Calculated properties

| Compound | Symmetry | Method | Result | lab value |
|---|---|---|---|---|
| tetragonal InAuNi2 | P4/mmm | HSE | calculated E_g 0.0 eV | - |
| SrNi12Si6 | R-3m | r²SCAN | g(E_F) 0.52 per eV per atom | - |
| monoclinic zirconium dioxide | - | r²SCAN | K_0 189 GPa | bulk modulus 187 GPa (single crystal, average of single-crystal elastic constants from Brillouin scattering) |
| rhombohedral SnGa8Zn6 | R-3 | r²SCAN | formation energy from the elements 0.1 eV atom⁻¹ | - |
| orthorhombic In5Hf2Mg | Pbam | r²SCAN | NN Mg–In separation 3.03 Å; NN Hf–In separation 3.08 Å | - |
| DyMg2Cu9 | P63/mmc | r²SCAN | distance between nearest copper atoms 2.45 Å; NN Dy–Cu separation 2.86 Å; NN Mg–Cu separation 2.87 Å | - |
| Cu2PdGe | I-4m2 | r²SCAN | Cu 3d PDOS per atom integrated over occupied states 9.8; centre of gravity of the occupied Cu 3d states with respect to the Fermi energy -3.07 eV; Pd 4d PDOS per atom integrated over occupied states 9.4; centre of gravity of the occupied Pd 4d states with respect to the Fermi energy -3.62 eV; Ge 4s PDOS per atom integrated over occupied states 1.5; centre of gravity of the occupied Ge 4s states with respect to the Fermi energy -9.20 eV | - |
| Fr2Cu3CoF12 | C2/m | r2SCAN+U | Cu 3d PDOS per atom integrated over occupied states 8.9; centre of gravity of the occupied Cu 3d states with respect to the Fermi energy -3.42 eV; Co 3d PDOS per atom integrated over occupied states 6.7; centre of gravity of the occupied Co 3d states with respect to the Fermi energy -6.02 eV; F 2p PDOS per atom integrated over occupied states 5.7; centre of gravity of the occupied F 2p states with respect to the Fermi energy -4.38 eV | - |
| monoclinic Ga4Zn7Ca3 | C2/m | r²SCAN | average net Bader charge per Ca atom 1.35 e; average net Bader charge per Zn atom -0.28 e; average net Bader charge per Ga atom -0.53 e | - |
| orthorhombic Rh4Y3Si4 | Immm | r²SCAN | L* 77; color coordinate a* 4; CIELAB b* (+ yellow, − blue) 10; C* 11 | - |
| C6H6I2N2O | P-1 | r2SCAN + spin-orbit coupling | spin splitting ΔE_VB 0.00 meV; spin-splitting parameter α of the valence band 0.00 eV Å; spin splitting Δ_CB 0.00 meV; CB spin-splitting coefficient α 0.00 eV Å | - |
| trigonal Zn2Ni2MgLa | P-3m1 | r²SCAN | K_0 85 GPa | - |